Calculated properties

Task: estimate the r²SCAN result for Ba₂WO₅ [C2/c].
Answer: atomic volume 16.4 A^3/atom

Task: estimate the r²SCAN result for Cs2SnBr4I2 [I4/mmm].
Answer: atomic volume 40.1 A^3/atom

Q: What does HSE give for NbRh₂Al₃ [P4/mmm] (biaxial ε∥ = -1%, (001) plane)?
A: The atomic volume is 14.1 A^3/atom.

Task: estimate the r²SCAN result for MgPtSn [F-43m].
Answer: atomic volume 20.8 A^3/atom

Task: estimate the r²SCAN result for Gd₃ScO [Pm-3m] (at 6 GPa) (remark: not the ground state).
Answer: atomic volume 22.0 A^3/atom

Q: What does r²SCAN give for InAl₄AsSb₄ [R3m] (+1.5% [11-20] uniaxial strain)?
A: The atomic volume is 29.4 A^3/atom.

Q: What does SevenNet-0 (machine-learned potential) give for MgCuO₂ [Cmme] (+1.5% [010] uniaxial strain)?
A: The atomic volume is 9.8 A^3/atom.

Q: What does SCAN give for Mg₂Cu₆C [Fm-3m]?
A: The atomic volume is 12.1 A^3/atom.

Task: estimate the HSE result for Ti₂V₃Cu [R-3m].
Answer: atomic volume 14.2 A^3/atom

Task: estimate the Stillinger-Weber (force field) result for HgZn₅S₅Se [P3m1].
Answer: atomic volume 21.2 A^3/atom

Task: estimate the r²SCAN result for cubic aluminium nitride [F-43m] (-1% [110] uniaxial strain).
Answer: atomic volume 10.4 A^3/atom
As measured, unstrained AlN (P63mc) has a volume of 10.43 Å³/atom (diffraction).

Q: What does r²SCAN give for Sc₂TiSnN [P4/mmm]?
A: The atomic volume is 16.6 A^3/atom.

Task: estimate the r²SCAN result for rock-salt BaSe [Fm-3m].
Answer: atomic volume 36.7 A^3/atom
Experiment gives it a volume of 35.94 Å³/atom (diffraction).

Task: estimate the DFT-LDA result for Sr₂IrPtN₂ [Pmmm].
Answer: atomic volume 17.9 A^3/atom

Task: estimate the r2SCAN+rVV10 result for V₂W₃CN₄ [P3m1].
Answer: atomic volume 9.6 A^3/atom

Q: What does GGA-PBEsol give for ScInAl₂O₆ [P-3m1] (at 4 GPa)?
A: The atomic volume is 10.4 A^3/atom.